Simulation summary

MACE-MPA-0 (machine-learned potential) run on BiPO₅ (No. 9) finished: shear modulus (Hill average) = 25.28 GPa, Young's modulus (Hill average) = 61.45 GPa
DFT (PBE) run on LaAgOS (No. 156), biaxially strained by +0.8% in the (0001) plane finished: volume = 22.7 Å³/atom [measured: unstrained LaAgOS (P4/nmm): volume = 18.74 Å³/atom (diffraction)]
r2SCAN meta-GGA run on Gd₃AlC (No. 221), +1% (001) biaxial strain, out-of-plane dimension fixed (remark: doubtful) finished: density of states within about 0.2 eV of the Fermi level = 0.399 states/eV per atom, spin polarisation near the Fermi level = -21.15 %
rigid-ion Morse (force field) run on fluorite-type GeO₂ finished: energy relative to the Fd-3m structure = 698.7 meV/atom
DFT (PBE) run on Ba₂TiSnO₆ (No. 99), biaxially strained by -1% in the (001) plane finished: calculated band gap = 2.40 eV
LAK run on TiMo₂S₃Se₃ (No. 156) finished: calculated band gap = 0.00 eV
rVV10 run on ReAsBr (No. 187), at the lattice parameters of RePBr finished: mean distance to the nearest neighbour = 2.609 Å, mean distance from the As site to its 3 nearest neighbours = 2.541 Å
DFT-LDA run on Ag₅NiSn₂ (No. 25), under 3 GPa pressure finished: calculated band gap = 0.00 eV
DFT (PBE) run on Pb₂HfRuO₆ (No. 123), under 6 GPa pressure finished: magnetic moment = 0.16 μB/atom
DFT (PBEsol) run on V₃InO₆ (No. 146) finished: volume = 10.5 Å³/atom
MACE-MPA-0 (machine-learned potential) run on ordered ZnSe₀.₅Te₀.₅ (No. 3), biaxially strained by +2.4% in the (100) plane finished: energy relative to the unstrained cell = 8.349 meV/atom, mean in-plane stress, positive in tension = 2.254 GPa
PW91 run on PbHg₂SeTe₂ (No. 44), at the lattice parameters of PbCd₂SeTe₂ (remark: doubtful) finished: electron effective mass = 0.21 m_e
rev-vdW-DF2 run on ordered GeS₀.₅Se₀.₅ (No. 31), biaxially strained by +1.2% in the (010) plane finished: longest distance from Se to its first shell of neighbours = 2.595 Å, strain normal to the (010) plane = -0.547 %
PET-OMat-S+D3(BJ) (machine-learned potential) run on YScGaN3 (Imm2) (remark: without LO-TO splitting) finished: highest zone-center phonon = 585 cm-1
DFT (PBEsol) run on PdFe₃ (No. 65) finished: density of states within about 0.2 eV of the Fermi level = 1.033 states/eV per atom, mean Fermi velocity = 2.455 10⁵ m/s, spin polarisation near the Fermi level = -67.36 %, largest spin moment on one atom = 2.656 μB, Drude plasma energy (mean over directions) = 5.615 eV, resistivity times mean free path, ρλ (mean over directions) = 7.894 10⁻¹⁶ Ω m²
HSE06@PBE run on Sr₃ZrSn₂O₉ (No. 65) finished: calculated smallest direct gap = 4.711 eV
MACE-MPA-0 (machine-learned potential) run on TiVO₄ (No. 65), biaxially strained by +1.6% in the (100) plane finished: energy relative to the unstrained cell = 7.950 meV/atom, mean in-plane stress, positive in tension = 7.323 GPa
DFT (PBEsol) run on Ca₂WTeO₈ (No. 82) finished: volume = 12.9 Å³/atom
PET-OMat-S (machine-learned potential) run on RhCo3 (P-6m2), +2.4% uniaxial strain along [0001] finished: volume = 12.0 Å³/atom
BKS (force field) run on SiO2 (P6222), -1.5% biaxial strain in the (10-10) plane finished: volume = 13.6 Å³/atom [measured: unstrained SiO2 (P6222): volume = 13.23 Å³/atom (diffraction)]
SevenNet-0+D3(BJ) (machine-learned potential) run on CdZrO₃ (No. 161) finished: lowest optical phonon at the zone centre (negative if imaginary) = 87.03 cm⁻¹
GW (G0W0@PBE) run on 4H-SiC (No. 186), biaxially strained by -1.2% in the (0001) plane finished: calculated band gap = 3.04 eV [measured: unstrained SiC (4H, P63mc): band gap = 3.26 eV (below 5 K)]
TPSS run on Ta2CrC3 (Immm), +2% biaxial strain in the (001) plane finished: magnetic moment = 0.36 μB/atom
r2SCAN meta-GGA run on TaWSi₄ (No. 65) (remark: without LO-TO splitting) finished: highest zone-center phonon = 409 cm-1